DFT results

LuGa2AlO6 (R3); MACE-MPA-0+D3(BJ) (machine-learned potential); B_0: 188 GPa
Ga7P2As5 (R3m); DFT-HSE06; calculated bandgap energy: 1.65 eV
SmCrGe3 (P63/mmc); DFT-PBE; unit-cell parameter a: 6.129 Å; unit-cell edge length c: 5.704 Å
Ta2Nb2AsBi3 (C2); PET-OMAD-S (machine-learned potential); formation energy: 0.16 eV atom⁻¹
Si7C (P-43m), -0.8% (111) biaxial strain; GFN1-xTB (tight binding); atomic volume: 18.7 Å³/atom
GaB2AsSb2 (Imm2); PET-OMAD-S+D3(BJ) (machine-learned potential); B_0: 93 GPa
MgCd2ZnO4 (Pm); SevenNet-0 (machine-learned potential); softest optical mode frequency at q = 0 (negative if unstable): 66.43 cm-1
lonsdaleite (C) (P63/mmc), +1.6% biaxial strain in the (0001) plane, other dimensions held; LCBOP (force field); strain energy per atom: 10.88 meV/atom; mean in-plane normal stress in the tension-positive convention: 18.59 GPa
MnBr2, ultrathin sheet, +1.5% in-plane biaxial strain; DFT-PBE; softest optical mode frequency at q = 0 (negative if unstable): 76.98 cm-1
ordered ZrSi0.5Ge0.5 (Pmmm); PET-MAD-S 1.6 (machine-learned potential); formation energy: -0.58 eV atom⁻¹
FePt2Ni (P4/mmm), under 1.5 GPa pressure; DFT-PBE; unit-cell parameter a: 3.856 Å; unit-cell edge length c: 3.673 Å; ρ: 15.35 g cm⁻³; ⟨d_NN⟩: 2.663 Å; shortest Ni nearest-neighbour distance: 2.663 Å; longest Ni–X distance (X = first-shell neighbor): 2.726 Å; vs measured: FePt2Ni (ferronickelplatinum, P4/mmm) at ambient pressure: a = 3.871, c = 3.635 Å, density = 15.39 g/cm³
LaY2ScO6 (R3); AM05; m_h* (harmonic average over directions): 1.671 m₀
Ca3InCrO6 (R-3c); PBE+U; formation energy: -2.79 eV atom⁻¹
ordered In0.5Sc0.5N (Pna21); PET-MAD-S 1.6 (machine-learned potential) (remark: without LO-TO splitting); highest phonon wavenumber at q = 0 (without LO–TO splitting): 606 cm-1
Sb2S3, ultrathin sheet, +2.4% in-plane biaxial strain; DFT-r2SCAN; ionization potential (IP): 5.89 eV
Pt3Ag (Cmmm); DFT-PBEsol; atomic volume: 15.3 Å³/atom; vs measured: Pt3Ag (Pm-3m): volume = 14.83 Å³/atom (diffraction)